| compound | space group | system | functional | remark | result | measured |
|---|---|---|---|---|---|---|
| hexagonal Hf₆MnAsP | P6̄ | ferromagnetic (101̄0) planes stacked antiferromagnetically | optPBE-vdW | - | density of states within about 0.4 eV of the Fermi level 0.811 states/eV per atom | - |
| orthorhombic V₂C | Pnma | - | DFT (r2SCAN) | - | density of states within about 0.4 eV of the Fermi level 0.476 states/eV per atom | - |
| rhombohedral Cd₇S₅SeTe | R3m | 1.5 GPa | DFT (r2SCAN) | - | density of states within about 0.4 eV of the Fermi level 0.089 states/eV per atom | - |
| orthorhombic MgIr₂N₆ | Cmmm | - | DFT-LDA | - | density of states within about 0.4 eV of the Fermi level 0.561 states/eV per atom | - |
| orthorhombic CoAlSn | Pnma | - | optPBE-vdW | - | density of states within about 0.4 eV of the Fermi level 0.569 states/eV per atom | - |
| trigonal In₅AlN₃P₃ | P3m1 | - | r2SCAN+rVV10 | - | density of states within about 0.4 eV of the Fermi level 0.053 states/eV per atom | - |
| cubic V₆NiP | Pm3̄ | - | HISS | - | density of states within about 0.4 eV of the Fermi level 0.448 states/eV per atom; spin polarisation near the Fermi level -15.48 %; largest spin moment on one atom 0.613 μB | - |
| rhombohedral MnGeN₂ | R3̄m | - | vdW-DF-C09 | not the ground state | density of states within about 0.4 eV of the Fermi level 0.462 states/eV per atom; largest spin moment on one atom 2.471 μB | MnGeN2 (phase not stated): ordered moment 4.8 μB (for Mn, 4.2 K) |
| Zr2TiV6Mn3 | Immm | - | DFT (r2SCAN) | - | density of states within about 0.4 eV of the Fermi level 0.990 states/eV per atom | - |
| hexagonal Mo₃NbSe₈ | P6̄m2 | - | r2SCAN+D3(BJ) | - | density of states within about 0.4 eV of the Fermi level 0.220 states/eV per atom | - |
| tetragonal WO₂ | I4₁/a | - | DFT (PBEsol) | - | density of states within about 0.4 eV of the Fermi level 0.232 states/eV per atom; highest zone-centre vibration of the computed cell 787.1 cm⁻¹ | - |
| Mn3GaVSe8 | R3m | +1% biaxial strain in the (0001) plane | DFT (PBEsol) | doubtful | density of states within about 0.4 eV of the Fermi level 0.498 states/eV per atom; spin polarisation near the Fermi level -17.45 %; largest spin moment on one atom 2.407 μB; energy relative to the unstrained cell 1.082 meV/atom; mean in-plane stress, positive in tension 1.018 GPa | - |
| orthorhombic V₁₁Co | Immm | uniaxial [001] strain of -1.2% | hybrid DFT (HSE06) | - | density of states within about 0.4 eV of the Fermi level 0.836 states/eV per atom; energy relative to the unstrained cell 1.035 meV/atom; uniaxial stress, positive in tension -2.049 GPa | - |
| SnF2O3S2 | P3121 | - | rev-vdW-DF2 | - | density of states within about 0.4 eV of the Fermi level 0.100 states/eV per atom | - |
| full-Heusler ScCo₂Sn | - | - | DFT-LDA | - | density of states within about 0.4 eV of the Fermi level 0.616 states/eV per atom; spin polarisation near the Fermi level 17.97 %; largest spin moment on one atom 0.572 μB; magnetocrystalline anisotropy (positive for an easy axis) 0.000 meV/atom; magnetocrystalline anisotropy per volume (positive for an easy axis) 0.000 MJ/m³; orbital moment of the most magnetic element 0.025 μB | ordered moment 0.55 μB (for Co, magnetization at 5 K) |
| cubic Zr₄Ag₃Pt₅Sn₄ | P4̄3m | - | DFT (r2SCAN) | - | density of states within about 0.4 eV of the Fermi level 0.361 states/eV per atom | - |